Task: estimate the r2SCAN result for GaAlP2 (P3m1) (remark: without LO-TO splitting).
Answer: highest Γ-point phonon frequency 442 cm^-1

Q: What does LDA give for MgCdSeTe (Pmm2) (remark: without LO-TO splitting)?
A: The highest Γ-point phonon frequency is 278 cm^-1.

Task: estimate the PET-OMat-S (machine-learned potential) result for TiWN (P3m1) (remark: without LO-TO splitting).
Answer: highest Γ-point phonon frequency 563 cm^-1

Q: What does PET-OMat-S (machine-learned potential) give for Co$_4$B$_3$ (C2/c) (remark: without LO-TO splitting)?
A: The highest Γ-point phonon frequency is 721 cm^-1.

Task: estimate the MACE-MPA-0 (machine-learned potential) result for NaK$_3$S$_2$ (Fd$\bar{3}$m) (remark: without LO-TO splitting).
Answer: highest Γ-point phonon frequency 204 cm^-1

Task: estimate the revPBE result for MoSi2-type AlAu$_2$ (at the lattice parameters of MnAu$_2$) (remark: without LO-TO splitting).
Answer: highest Γ-point phonon frequency 185 cm^-1

Task: estimate the r2SCAN result for Cs$_2$TaNbO$_6$ (P4/mmm) (remark: without LO-TO splitting).
Answer: highest Γ-point phonon frequency 660 cm^-1

Q: What does MACE-MPA-0 (machine-learned potential) give for CuNiS$_2$ (P$\bar{6}$m2) (remark: without LO-TO splitting)?
A: The highest Γ-point phonon frequency is 338 cm^-1.

Task: estimate the LDA result for a 2D slab of TiSnSe$_4$ (under an in-plane biaxial strain of -1.5%) (remark: without LO-TO splitting).
Answer: highest Γ-point phonon frequency 282 cm^-1

Task: estimate the PET-OMAD-S (machine-learned potential) result for In$_3$GaN$_3$Sb (Pm) (remark: without LO-TO splitting).
Answer: highest Γ-point phonon frequency 613 cm^-1

Q: What does SevenNet-l3i5 (machine-learned potential) give for RuMnO4 (Pmmm) (remark: without LO-TO splitting)?
A: The highest Γ-point phonon frequency is 633 cm^-1.

Task: estimate the PBE result for wurtzite AlN (-2.25% [11$\bar{2}$0] uniaxial strain, lateral dimensions fixed) (remark: without LO-TO splitting).
Answer: highest Γ-point phonon frequency 723 cm^-1
Experiment gives AlN (F-43m) a highest zone-centre phonon of 646 cm⁻¹ (film, infrared spectroscopic ellipsometry).

Task: estimate the SevenNet-0+D3(BJ) (machine-learned potential) result for Ge$_5$SiN$_8$ (F$\bar{4}$3m) (remark: without LO-TO splitting).
Answer: highest Γ-point phonon frequency 801 cm^-1

Task: estimate the PBE result for rutile HfO$_2$ ((001) biaxial strain, ε = -2%) (remark: without LO-TO splitting).
Answer: highest Γ-point phonon frequency 814 cm^-1
Experiment gives unstrained HfO2 (P21/c) a highest zone-centre phonon of 773 cm⁻¹ (Raman scattering).

Q: What does PBE+D3(BJ) give for WMoSe$_4$ (Pmmn) (under uniaxial strain of -1% in the [010] direction) (remark: without LO-TO splitting)?
A: The highest Γ-point phonon frequency is 340 cm^-1.

Q: What does PET-OMat-S (machine-learned potential) give for W$_2$RhCo$_5$ (Amm2) (remark: without LO-TO splitting)?
A: The highest Γ-point phonon frequency is 297 cm^-1.